Compound; Space group; System; Method; Remark; Result; expt.
HfTa3Nb4; I41/amd; -; r2SCAN meta-GGA; -; "density 12.29 g/cm³; mean distance to the nearest neighbour 2.857 Å; lattice constant a 6.674 Å; lattice constant c 13.27 Å"; -
V₃Co₂; No. 123; -; GGA-PBEsol; -; "density 7.603 g/cm³; mean distance to the nearest neighbour 2.481 Å; lattice constant a 2.881 Å; lattice constant c 14.24 Å; mean distance from the Co site to its 8 nearest neighbours 2.484 Å"; -
KGdSeS; No. 10; -; GGA-PBEsol; -; "density 4.691 g/cm³; mean distance to the nearest neighbour 2.899 Å; lattice constant a 7.129 Å; lattice constant b 4.117 Å; lattice constant c 7.787 Å; β of the conventional cell 107.8 °"; -
NbRu₄Mo; No. 12; -; r2SCAN meta-GGA; -; "density 11.08 g/cm³; mean distance to the nearest neighbour 2.594 Å; lattice constant a 9.280 Å; lattice constant b 4.351 Å; lattice constant c 5.407 Å; β of the conventional cell 125.5 °"; -
TiNbMo₂S₈; No. 187; -; r2SCAN+D3(BJ); -; "density 4.403 g/cm³; mean distance to the nearest neighbour 2.424 Å; lattice constant a 3.247 Å; lattice constant c 24.34 Å; mean distance from the Ti site to its 6 nearest neighbours 2.409 Å"; -
MgPb2Sn2Te5; R3m; -; r2SCAN meta-GGA; -; "density 6.775 g/cm³; mean distance to the nearest neighbour 3.146 Å; lattice constant a 4.494 Å; lattice constant c 55.25 Å; mean distance from the Te site to its 6 nearest neighbours 3.184 Å"; -
Al2Ti2O7; C2/m; -; HSE06 hybrid DFT; -; "density 3.474 g/cm³; mean distance to the nearest neighbour 1.811 Å; lattice constant a 6.176 Å; lattice constant b 8.164 Å; lattice constant c 5.100 Å; β of the conventional cell 103.4 °"; -
Sr2RuAlO6; Fm-3m; +1% biaxial strain in the (001) plane; HSE06 hybrid DFT; not the ground state; "density 5.769 g/cm³; mean distance to the nearest neighbour 2.076 Å; shortest distance from Al to its first shell of neighbours 1.885 Å; longest distance from Al to its first shell of neighbours 1.935 Å; strain normal to the (001) plane -0.753 %"; -
Ag₄Cl₂IBr; No. 39; -; HSE06 hybrid DFT; -; "density 4.830 g/cm³; mean distance to the nearest neighbour 2.667 Å; lattice constant a 8.845 Å; lattice constant b 8.871 Å; lattice constant c 12.43 Å"; -
Pd₂FeCo; No. 44; -; GGA-PBEsol; -; "density 10.43 g/cm³; mean distance to the nearest neighbour 2.442 Å; lattice constant a 2.787 Å; lattice constant b 4.328 Å; lattice constant c 8.651 Å; mean distance from the Pd site to its 8 nearest neighbours 2.643 Å"; -
CoNiAs; No. 129; -; r2SCAN meta-GGA; -; "density 8.750 g/cm³; mean distance to the nearest neighbour 2.285 Å; lattice constant a 3.572 Å; lattice constant c 5.729 Å; shortest distance from Ni to another atom 2.272 Å"; -
LiCu₂TaSeS₃; No. 44; -; HSE06 hybrid DFT; -; "density 4.221 g/cm³; mean distance to the nearest neighbour 2.347 Å; lattice constant a 7.858 Å; lattice constant b 7.999 Å; lattice constant c 12.27 Å"; -
HgCd2S2Se; I4mm; -; GGA-PBEsol; -; "density 7.534 g/cm³; mean distance to the nearest neighbour 2.715 Å; lattice constant a 3.887 Å; lattice constant c 16.59 Å; mean distance from the Hg site to its 6 nearest neighbours 2.763 Å"; -
InGa2B2P5; R3m; -; r2SCAN meta-GGA; -; "density 4.040 g/cm³; mean distance to the nearest neighbour 2.150 Å; lattice constant a 3.656 Å; lattice constant c 45.88 Å; mean distance from the P site to its first shell of neighbours 2.219 Å"; -
Mg2NiSe4; Imma; -; r2SCAN meta-GGA; -; "density 4.557 g/cm³; mean distance to the nearest neighbour 2.480 Å; lattice constant a 7.319 Å; lattice constant b 7.660 Å; lattice constant c 11.00 Å; mean distance from the Se site to its 4 nearest neighbours 2.560 Å"; -
Ni₂RuAl₄; No. 160; -; r2SCAN meta-GGA; -; "density 5.755 g/cm³; mean distance to the nearest neighbour 2.475 Å; lattice constant a 2.761 Å; lattice constant c 42.80 Å; mean distance from the Ru site to its 12 nearest neighbours 2.665 Å"; -
RePtS2Se2; Pm; -; rev-vdW-DF2; -; "density 8.574 g/cm³; mean distance to the nearest neighbour 2.423 Å; lattice constant a 5.312 Å; lattice constant b 3.398 Å; lattice constant c 6.479 Å; β of the conventional cell 92.34 °"; -
ordered Al₀.₅In₀.₅N; No. 156; -; r2SCAN meta-GGA; -; "density 5.450 g/cm³; mean distance to the nearest neighbour 1.951 Å; lattice constant a 3.309 Å; lattice constant c 5.456 Å; mean distance from the In site to its first shell of neighbours 2.098 Å"; -
Pb₂Sn₄ZnCdTe₈; No. 69; -; r2SCAN meta-GGA; -; "density 6.922 g/cm³; mean distance to the nearest neighbour 3.054 Å; lattice constant a 8.867 Å; lattice constant b 12.71 Å; lattice constant c 17.78 Å; mean distance from the Zn site to its 6 nearest neighbours 3.003 Å"; -
CeNi₂Si₂; No. 139; -; GGA-PBEsol; -; "density 6.940 g/cm³; mean distance to the nearest neighbour 2.456 Å; lattice constant a 3.991 Å; lattice constant c 9.422 Å; mean distance from the Ni site to its 4 nearest neighbours 2.303 Å"; a = 4.026, c = 9.556 Å (diffraction)
Ba₂UCdO₆; No. 225; -; GGA-PBEsol; -; "density 7.535 g/cm³; mean distance to the nearest neighbour 2.276 Å; lattice constant a 8.598 Å; mean distance from the Cd site to its 4 nearest neighbours 2.236 Å"; -
C16H22Br6F2N2Si; P-1; -; HSE06+D3; -; "density 2.200 g/cm³; mean distance to the nearest neighbour 1.300 Å; lattice constant a 7.230 Å; lattice constant b 8.112 Å; lattice constant c 10.91 Å; mean distance from the Si site to its 6 nearest neighbours 2.404 Å"; -
InAl2Sb3; Imm2; -; r2SCAN meta-GGA; -; "density 4.726 g/cm³; mean distance to the nearest neighbour 2.698 Å; lattice constant a 4.455 Å; lattice constant b 13.36 Å; lattice constant c 6.306 Å; mean distance from the Sb site to its 4 nearest neighbours 2.730 Å"; -
UGa₃; No. 123; -; GGA-PBEsol; not the ground state; "density 10.09 g/cm³; mean distance to the nearest neighbour 2.958 Å; lattice constant a 4.184 Å; lattice constant c 4.205 Å; mean distance from the Ga site to its 12 nearest neighbours 2.963 Å"; UGa3 (Cu3Au type, Pm-3m): density 9.686 g/cm³ (X-ray density)